crystal; symmetry; system; experiment; theory; remark; result
CuSe2O5; C2/c; -1.5% biaxial strain in the (010) plane; unstrained CuSe2O5 (C2/c): volume = 13.97 Å³/atom (292 K, diffraction); rev-vdW-DF2; not the ground state; volume 13.6 Å³/atom
Heusler LuCu2In; Fm-3m; -; -; RPBE; -; energy of formation -0.28 eV/atom